First-principles data

PBEsol predicts that ordered Hf<sub>0.5</sub>Zr<sub>0.5</sub>Mn<sub>2</sub> (F-43m) (uniaxial [110] strain of +1%, laterally clamped) has a frequency of the lowest Γ-point optical mode (negative values denote imaginary frequencies) of 129.1 1/cm.

r²SCAN predicts that O2 W1 (P2<sub>1</sub>/c) has an enthalpy of formation of -1.79 eV atom⁻¹. As measured, it has a formation enthalpy of -589.5 kJ/mol (298.15 K).

PET-OMat-S (machine-learned potential) predicts that Nb1 Ta2 W4 (R-3m) (remark: without LO-TO splitting) has a highest optical phonon frequency at Γ of 229 1/cm.

LDA predicts that C1 Si7 (Amm2) (-3% biaxial (010) strain at constant perpendicular cell length) has a D(E) averaged from about 0.2 eV below to about 0.2 eV above E<sub>F</sub> of 0.146 states/eV per atom.

PBEsol gives Fe1 Ti4 (I4/m) (biaxially strained by -0.8% in the (001) plane) a D(E) averaged from about 0.2 eV below to about 0.2 eV above E<sub>F</sub> of 1.305 states/eV per atom, a strain energy per atom of 1.557 meV/atom and an average of the two in-plane principal stresses (tension taken as positive) of -2.037 GPa.

r²SCAN gives As3 Ga6 P2 Sb1 (P3m1) a crystallographic density D<sub>x</sub> of 5.006 g cm⁻³, an average nearest-neighbor distance ⟨d<sub>NN</sub>⟩ of 2.429 Å, an a-axis length of 3.997 Å, a c-axis lattice parameter of 19.82 Å and a mean distance d<sub>avg</sub> of the 4 nearest atoms from the Ga site of 2.459 Å.

PET-OMAD-S (machine-learned potential) predicts that Ga3 In1 P1 Sb3 (P3m1) (-2% [1-100] uniaxial strain) has a frequency of the lowest Γ-point optical mode (negative values denote imaginary frequencies) of 28.11 1/cm.

mBEEF gives V3GaO8 (Cm) (-2.4% uniaxial strain along [010]) a largest local magnetic moment (spin contribution) of 1.034 μ_B.

PET-OMAD-S (machine-learned potential) gives Mo6AlGe (Pm-3) an enthalpy of formation of -0.23 eV atom⁻¹.

r2SCAN+D3(BJ) gives rhombohedral Bi2Se3 (R-3m) (remark: without LO-TO splitting) a highest optical phonon frequency at Γ of 184 1/cm. Measurements on it find a highest zone-centre phonon of 174.5 cm⁻¹ (single crystal, Raman scattering).

r²SCAN gives Ca1 In2 O6 Sn1 (R3) (at a pressure of 12 GPa) (remark: without LO-TO splitting) a highest optical phonon frequency at Γ of 677 1/cm.

PBEsol predicts that YLuV2Se8 (I-4) (+1.5% biaxial strain in the (001) plane) has a frequency of the lowest Γ-point optical mode (negative values denote imaginary frequencies) of 28.82 1/cm.

AFQMC gives zinc-blende InP (F-43m) a volume of 25.2 Å3/atom. When it is measured, the volume is 25.03 Å³/atom (diffraction).

HSE06 predicts that B2 Ba1 Hf1 O6 (R-3) has a computed E<sub>gap</sub> of 6.55 eV.

MACE-MPA-0 (machine-learned potential) gives VMnIn (I4mm) a volume of 15.2 Å3/atom.

PET-MAD-S 1.6 (machine-learned potential) gives Mg2Pd3Sb (P-3m1) (+2.4% biaxial strain in the (0001) plane) a frequency of the lowest Γ-point optical mode (negative values denote imaginary frequencies) of 57.11 1/cm.